Simulation summary

In2NBr in R3m; LDA; calculated minimum direct band gap 0.554 eV
cubic indium(III) arsenide in F-43m; HSE06; calculated minimum direct band gap 0.449 eV [experiment: band gap 0.36 eV (zincblende, 298 K)]
InAlGa2S6 in Cm; HSE06@PBE; calculated minimum direct band gap 2.639 eV
WSSe in P-6m2, at 3 GPa; PBE+D3(BJ); calculated minimum direct band gap 1.595 eV [experiment: WSSe (alloy, P63/mmc): optical gap 1.77 eV (1 layer, micro-photoluminescence peak)]
ScPb2SbO6 in P4/mmm, +3.6% biaxial strain in the (100) plane, other dimensions held; HSE06; calculated minimum direct band gap 3.243 eV
gallium tantalate (GaTaO4) in I4_1/amd; r2SCAN; calculated minimum direct band gap 4.248 eV
InBPSb in R3m; HSE06@PBE; calculated minimum direct band gap 1.324 eV
YScN2 in C2/m; TASK; calculated minimum direct band gap 1.438 eV
GeSb2S4, nanosheet; vdW-DF-cx (remark: doubtful: the gap is so narrow that the bands may be crossed or inverted); calculated minimum direct band gap 0.372 eV
Ga2PAs in Pmn2_1; GW (G0W0@PBE); calculated minimum direct band gap 1.573 eV [experiment: GaP0.5As0.5 (alloy, F-43m): smallest direct gap 2.04 eV (polycrystal, 1e+17 carriers per cm³, 300 K, electroreflectance)]
Sn3SiO8 in R-3, under uniaxial strain of +3% in the [11-20] direction, other dimensions fixed; PBE; calculated minimum direct band gap 0.725 eV
In2ScBN4 in Cm; LDA; calculated minimum direct band gap 0.750 eV
zinc-blende gallium(III) arsenide, at p = 3 GPa; GW (G0W0@PBE); calculated minimum direct band gap 1.350 eV [experiment: GaAs (sphalerite, F-43m) at ambient pressure: band gap 1.43 eV (at Γ)]
Cs2RbYF6 in Fm-3m; HSE06@PBE; calculated minimum direct band gap 8.336 eV
wurtzite aluminium phosphide in P6_3mc; HSE06; calculated minimum direct band gap 3.244 eV [experiment: AlP (F-43m): smallest direct gap 3.6 eV (298 K)]
ZrSi2O6 in C2; rev-vdW-DF2; calculated minimum direct band gap 5.308 eV
KRbAl2Ge2O8 in P3, +3% (0001) biaxial strain, out-of-plane dimension fixed; r2SCAN; calculated minimum direct band gap 4.315 eV
In5AlP4As2 in Cm, in the unit cell of Ga5AlP4As2; r2SCAN; calculated minimum direct band gap 1.844 eV
Rb2PtS2 in Immm, uniaxial [100] strain of -3.6%; HSE06@PBE; calculated minimum direct band gap 3.035 eV
α-SnSe in Pnma, +2.4% biaxial strain in the (100) plane, other dimensions held; PBE0@PBE (remark: doubtful: the step to a band edge, which was taken from another method's bands, may not hold here); calculated minimum direct band gap 1.950 eV [experiment: unstrained SnSe (Pnma): smallest direct gap 1.3 eV (bulk)]
alpha-CdSO4 in Pmn21, -3% uniaxial strain along [001]; PBE; calculated minimum direct band gap 3.254 eV
cubic AlLaO3 in Pm-3m, under uniaxial strain of +3% in the [110] direction, other dimensions fixed; r2SCAN; calculated minimum direct band gap 3.852 eV [experiment: unstrained AlLaO3 (R-3c): band gap 5.6 eV (single crystal, optical measurement)]
AuBiNb2O6 in Pmm2; LAK; calculated minimum direct band gap 1.157 eV
MgZnAl4S8 in F-43m, in the unit cell of MgZnAl4Se8; HSE06@PBE; calculated minimum direct band gap 2.937 eV
Sr2PbSnO6 in C2/m; HSE06@PBE; calculated minimum direct band gap 1.849 eV
Cd3In2SnO8 in Cm; mBJ; calculated minimum direct band gap 2.008 eV
SnSi3O8 in Cmmm, in the unit cell of SnGe3O8; HSE06@PBE; calculated minimum direct band gap 3.256 eV
hexagonal gallium(III) phosphide, uniaxial [11-20] strain of +0.5%; GW (G0W0@PBE); calculated minimum direct band gap 2.105 eV [experiment: GaP (P63mc): band gap 2.19 eV (nanostructure, film, 10 K, photoluminescence excitation)]
hexagonal boron nitride; GW (G0W0@PBE); calculated minimum direct band gap 4.990 eV [experiment: BN (hexagonal (layered), P63/mmc): smallest direct gap 6.42 eV (film, 300 K, photocurrent excitation spectroscopy)]
InAlS3 in Cm; HSE06; calculated minimum direct band gap 2.799 eV
SrBaTi2O6 in P4/mmm, under biaxial strain of +2% in the (001) plane; PBE0; calculated minimum direct band gap 4.174 eV [experiment: SrBaTi2O6 (alloy, Pm-3m): smallest direct gap 3.96 eV (film, optical transmittance)]
zinc-blende ZnS, +1% (111) biaxial strain, out-of-plane dimension fixed; mBJ; calculated minimum direct band gap 3.685 eV [experiment: unstrained ZnS (sphalerite, F-43m): band gap 3.6 eV]